{"formula": "NbW2Mo3", "sg": "C2/m", "case": "(100) surface, 19.0 Å film", "xc": "PBEsol", "density of states within about 0.2 eV of the Fermi level [states/eV per atom]": 0.647}
{"formula": "GeSi3O8", "sg": "C2, No. 5", "xc": "PBEsol", "volume [Å³/atom]": 14.7}
{"formula": "HfZrSe2Te2", "sg": "P2/m, No. 10", "case": "2D sheet, N = 2 layers", "xc": "PBE+D3(BJ)", "mean distance to the nearest neighbour [Å]": 2.742, "height between the outermost atoms [Å]": 10.21, "mean spacing of the layers [Å]": 6.440}
{"formula": "ThBi2", "sg": "P4/nmm", "xc": "PET-OMat-S (machine-learned potential)", "volume [Å³/atom]": 32.5, "lab value": "volume = 31.27 Å³/atom (diffraction)"}
{"formula": "Y2Sc3InN6", "sg": "Cm, No. 8", "case": "neutral Y antisite on the Sc site (site 3 of 3), 24-atom simulation cell, with respect to the elemental phases", "xc": "PET-OMat-S (machine-learned potential)", "defect formation energy [eV]": 0.31}
{"formula": "VCoSi", "sg": "Pnma", "case": "(010) surface, 5.3 Å film", "xc": "r2SCAN", "density of states within about 0.2 eV of the Fermi level [states/eV per atom]": 1.342}
{"formula": "SiGe(11-20) surface", "sg": "P3m1, No. 156", "case": "7.9 Å thick hydrogen-passivated film", "xc": "HSE06", "ionization energy [eV]": 5.02}
{"formula": "FeB-type YNi", "sg": "Pnma, No. 62", "xc": "PET-OMat-S (machine-learned potential)", "volume [Å³/atom]": 20.2, "lab value": "volume = 20.34 Å³/atom (diffraction)"}
{"formula": "HfZr2SiO8", "sg": "I-4, No. 82", "case": "neutral O vacancy (4-fold site), 24-atom simulation cell, with respect to the elemental phases", "xc": "PBE", "defect formation energy [eV]": 5.65}
{"formula": "wurtzite AlP", "sg": "P63mc", "xc": "PBEsol", "lattice constant a [Å]": 3.859, "lattice constant c [Å]": 6.336}
{"formula": "rock salt scandium mononitride", "xc": "PBE+rVV10L", "density of states within about 0.4 eV of the Fermi level [states/eV per atom]": 0.036}
{"formula": "CaFCl", "sg": "P4/nmm, No. 129", "case": "neutral Cl vacancy, +0.75% biaxial strain in the (001) plane, 24-atom supercell", "xc": "LDA", "mean outward shift of the defect site's first shell of neighbours [Å]": -0.020, "largest shift of a host atom [Å]": 0.055}
{"formula": "Ta3CP2", "sg": "R32", "xc": "PBEsol", "shear modulus (Hill average) [GPa]": 108.2, "Young's modulus (Hill average) [GPa]": 281.3, "highest zone-centre vibration of the computed cell [cm⁻¹]": 420.9, "energy of mixing from TaP and TaC in the P-6m2 structure [meV/atom]": 185.1}
{"formula": "MnP-type palladium monosilicide(010) surface", "sg": "Pnma, No. 62", "case": "3.5-Å-thick slab", "xc": "r2SCAN", "density of states within about 0.2 eV of the Fermi level [states/eV per atom]": 0.469}
{"formula": "In4AlP4Sb(010) surface", "sg": "Cm, No. 8", "case": "8.4-Å-thick slab", "xc": "PBEsol", "electron affinity [eV]": 3.83}
{"formula": "Ga2TeSe", "sg": "R3m, No. 160", "case": "2D sheet, N = 3 layers", "xc": "PBE+D3(BJ)", "mean distance to the nearest neighbour [Å]": 2.518, "height between the outermost atoms [Å]": 21.09, "mean spacing of the layers [Å]": 8.088}
{"formula": "zinc blende cadmium selenide(110) surface", "case": "8.6-Å-thick slab", "xc": "PBEsol", "mean distance to the nearest neighbour [Å]": 2.582, "distance between the film's outermost nuclei [Å]": 6.879, "shortest distance between two atoms [Å]": 2.575}
{"formula": "Al2NP(11-20) surface", "sg": "R3m, No. 160", "case": "8.6-Å-thick slab", "xc": "HSE06", "electron affinity [eV]": 4.01}
{"formula": "TaNbC2", "sg": "R-3m, No. 166", "xc": "MACE-MPA-0 (machine-learned potential)", "volume [Å³/atom]": 11.3}
{"formula": "InGaSe2", "sg": "P-6m2", "case": "Zn substituting for In, 1 in 8", "xc": "PBE+D3(BJ)", "lattice constant a [Å]": 3.891, "lattice constant c [Å]": 16.06, "mean distance from the doped site to its 4 nearest neighbours [Å]": 2.497, "change in volume per atom [%]": -2.420}
{"formula": "AlBN2", "sg": "Cm", "case": "(010) surface, 5.3 Å film", "xc": "HSE06@PBE", "electron affinity [eV]": 2.65}
{"formula": "spinel zinc gallate", "sg": "Fd-3m, No. 227", "case": "neutral Ga vacancy, 28-atom simulation cell, with respect to the elemental phases", "xc": "PBE", "defect formation energy [eV]": 8.61}
{"formula": "Pt3Au", "sg": "Pm-3m, No. 221", "xc": "PBEsol", "density [g/cm³]": 20.85, "mean distance to the nearest neighbour [Å]": 2.803, "lattice constant a [Å]": 3.964, "mean distance from Pt to its 12 nearest neighbours [Å]": 2.803, "mean distance from Au to its 12 nearest neighbours [Å]": 2.803}
{"formula": "Ga3InN4(010) surface", "sg": "Cm, No. 8", "case": "8.3-Å-thick slab", "xc": "LDA", "ionization energy [eV]": 5.78}